First-principles data

Ge3Se4O2 (#1) by LDA => calculated energy band gap 1.20 eV
NaScTe2 (#113), lattice parameters set to ScAgTe2 values by r2SCAN => minimum optical phonon frequency ω_min at the Γ point (imaginary modes negative) -71.71 cm^-1
Al3InN2As2 (#8) by r2SCAN => avg. NN distance at the N site (4 neighbors) 2.110 Å
MgHgO2 (R-3m), at 4 GPa by TM => volume 12.8 Å3/atom
GaZn2LiO4 (#121) by HSE06 => calculated energy band gap 3.56 eV
PtSn2S4Se2 (#156) by MVS => hole eff. mass (directional harmonic avg.) 1.313 m0
MgCs2I2Cl2 (#139) by r2SCAN => minimum optical phonon frequency ω_min at the Γ point (imaginary modes negative) 37.20 cm^-1, ε∞ (isotropic average) 2.986, n∞ (orientational average) 1.728, double refraction (ne − no) 0.010
6H-zinc(II) sulfide (#186) by PBEsol => static εr 8.9 [experiment: ZnS (F-43m): static permittivity 8.9 (300 K, oscillator fit to infrared reflectivity)]
SnCu2Br6 (#148) by vdW-DF2 => incompressibility 15 GPa
MnAsS4 (#12) by r2SCAN (remark: doubtful: it includes the strain energy of another functional's geometry) => E_form -0.43 eV per atom
elemental nitrogen (N) (#71) by HSE06+D3(BJ) => calculated minimum direct energy gap 9.591 eV [experiment: N2 (Pa-3): optical gap 8.5 eV (film, 6 K, VUV absorption)]
Sn3Pb3Se2Te4 (#12), (010) biaxial strain, ε = +1.5% by PBEsol => strain-induced change in total energy 3.804 meV/atom, avg. in-plane stress (+ = tension) 1.295 GPa
CuEuGe3 (#107) by PBEsol => volume 18.8 Å3/atom
Sn3Ag2Ca (#191) by PBEsol => E_form -0.17 eV per atom
Bi3InSe6 (R3m) by GFN1-xTB (tight binding) => volume 25.6 Å3/atom
Ba3Ga3Ge2SbO14 (P321) by DD-r²SCANH+SOC => calculated minimum direct energy gap 6.713 eV
In3Al3P5Bi (P3m1) by MS-B86bl => average DOS within approximately ±0.4 eV of the Fermi level 0.148 states/eV per atom
CaC2N2Se2 (C2/c) by r2SCAN => a 10.19 Å, unit cell dimension b 6.580 Å, length of lattice vector c 7.898 Å, density ρ 3.136 g cm⁻³, mean NN distance 1.542 Å, angle β between the conventional lattice vectors a and c 90.10 °
V3Ba2O9 (#4), +1.5% [001] uniaxial strain by PET-OMat-S (machine-learned potential) => volume 16.1 Å3/atom [experiment: unstrained V3Ba2O9 (P21): volume 14.70 Å³/atom (diffraction)]
Ti2Pt2NiCuAl2 (P-4m2), -3% uniaxial strain along [001], other dimensions held by HSE06 => calculated energy band gap 0.00 eV
Zn2PbRbCsS4 (#8) by HSE06 (remark: doubtful: it includes the strain energy of another functional's geometry) => Cs2PbZn2S4–Rb2PbZn2S4 mixing energy (C2/m endmembers as reference) 1.904 meV/atom
Zn3SSeTe (#8) by r²SCAN+D3(BJ)-ATM => minimum optical phonon frequency ω_min at the Γ point (imaginary modes negative) 62.60 cm^-1, ε∞ (isotropic average) 6.625, n∞ (orientational average) 2.574
CuGdO2 (#194), (0001) biaxial strain, ε = -3% by DD-r²SCANH => maximum spin magnetic moment on a single atom 6.937 μ_B
Al2Ag2SSe3 (#5) by r2SCAN => effective mass of electrons 0.19 m0
Cu2Ni3 (#166), at 8 GPa by r²SCAN+rVV10 => average DOS within approximately ±0.2 eV of the Fermi level 0.936 states/eV per atom, spin polarization near EF -62.91 %, maximum spin magnetic moment on a single atom 0.633 μ_B
TaSn2Se4Te2 (#12), (001) biaxial strain, ε = +0.5% by rVV10 => a 14.12 Å, unit cell dimension b 3.839 Å, length of lattice vector c 9.583 Å, density ρ 6.414 g cm⁻³, mean NN distance 2.729 Å, shortest Se nearest-neighbour distance 2.649 Å
In3GaAs3P (R3m) by SG4 => E_form -0.14 eV per atom
PbZrO3 (P21/m), at 8 GPa by BLYP => volume 14.0 Å3/atom [experiment: PbZrO3 (Pbam) at ambient pressure: volume 14.27 Å³/atom (100 K, diffraction)]
Na2TlInF6 (R3), +1.5% shear strain between [0001] and [11-20] by r2SCAN => static εr 7.8
MgSbSe2Br (#12) by HSE06 => volume 26.9 Å3/atom
Zr2V3Ir (R-3m) by HSE06 => calculated energy band gap 0.00 eV
LaCaAsTe (#160) by r2SCAN => volume 31.2 Å3/atom